Formula	Symmetry	Case	Method	Remark	Result	experiment
Tl3Y2LaSe6	C2/m, No. 12	-	rVV10	doubtful: it includes the strain energy of another functional's geometry	LaTlSe2–YTlSe2 mixing energy (R-3m endmembers as reference) 4.199 meV atom⁻¹	-
Ba4CuZn	P4/mmm	on the lattice of Ba4AgZn	r2SCAN	-	intrinsic resistivity at 300 K 79.4 uOhm cm	-
PtPd3Co4	I4/mmm, No. 139	-	MACE-MPA-0 (machine-learned potential)	-	V/N 13.4 Å3/atom	-
Li6YLuAs4	C2/m	+3% biaxial strain in the (100) plane, other dimensions held	PET-OMat-S (machine-learned potential)	-	min. optical phonon freq. at Γ (imag. as negative) 72.27 1/cm	-
GaRhSr	P4/nmm, No. 129	-1.5% biaxial strain parallel to (001)	HSE06	without LO-TO splitting	highest Γ-point phonon frequency 243 1/cm	-
CoZn	Pm-3m	-	r2SCAN	-	enthalpy of formation 0.14 eV per atom	-
Cd3Sn2SSe4	R3m, No. 160	-	HSE06	doubtful	calculated Eg^dir 1.004 eV	-
Pt2Co3Fe	P2/m, No. 10	-	PBEsol	-	net spin moment 1.42 μB per atom	-
GaSe	C2/m, No. 12	-	B1WC	-	calculated band gap 1.52 eV	GaSe (phase not stated): band gap = 2.0 eV
Ga3B2P5	Imm2, No. 44	-	HISS	-	B0 119 GPa	-
Au3C	R-3m, No. 166	-	LDA	-	D(E) averaged from about 0.4 eV below to about 0.4 eV above EF 0.453 states/eV per atom	-
Zn2LaBaSi2	P-3m1, No. 164	+2% equibiaxial strain in (0001), other strain components zero	r2SCAN	-	D(E) averaged from about 0.2 eV below to about 0.2 eV above EF 0.532 states/eV per atom; ΔE vs. the undeformed cell 9.703 meV atom⁻¹; direction-averaged in-plane stress σip (positive for tension) 3.022 GPa	-
MgNi2La	R-3m, No. 166	-	PBEsol	-	intrinsic resistivity at 300 K 27.2 uOhm cm	-
GaIn2Sc2N5	C2/m, No. 12	-	PET-OMat-S (machine-learned potential)	-	V/N 11.8 Å3/atom	-
BeLi2Br4	I-42m	-	PBEsol	without LO-TO splitting	highest Γ-point phonon frequency 491 1/cm	-
NaHgBiF6	P3	-	vdW-DF3-opt1	-	electron band mass 2.30 m_e	-
RbCsHOCl	P1, No. 1	-0.75% biaxial strain parallel to (001)	HSE06	-	min. optical phonon freq. at Γ (imag. as negative) 34.19 1/cm	-
MgRb2SiS4	I-42m, No. 121	-	rMGGAC	-	electron band mass 0.66 m_e	-
HgCs2IBr3	Immm, No. 71	-	optB88-vdW	-	harmonic mean of the directional hole effective masses 0.435 m_e	-
Cd4MgSe2Te3	R3m, No. 160	-	PBEsol	-	min. optical phonon freq. at Γ (imag. as negative) 21.15 1/cm	-
PtLi2O3	C2/m, No. 12	under an applied pressure of 15 GPa	HSEsol	-	calculated Eg^dir 3.914 eV	PtLi2O3 (C2/m) at ambient pressure: band gap = 2.3 eV (UV-visible reflectance)
CO2	P4_32_12, No. 96	-	LDA	-	V/N 7.3 Å3/atom	CO2 (Pa-3): volume = 14.82 Å³/atom (150 K, diffraction)
TiCu3	Fm-3m, No. 225	-	LDA	-	V/N 12.0 Å3/atom	-
AlGa3As4	P3m1, No. 156	-	PET-OMAD-S (machine-learned potential)	-	mean κ_lat (T = 300 K) 25.25 W/(m K); in-plane (⊥ c) lattice thermal conductivity at 300 K 27.68 W/(m K); c-axis κ_lat at 300 K 20.39 W/(m K); κl,avg (300 K, no isotope scattering) 25.56 W/(m K)	-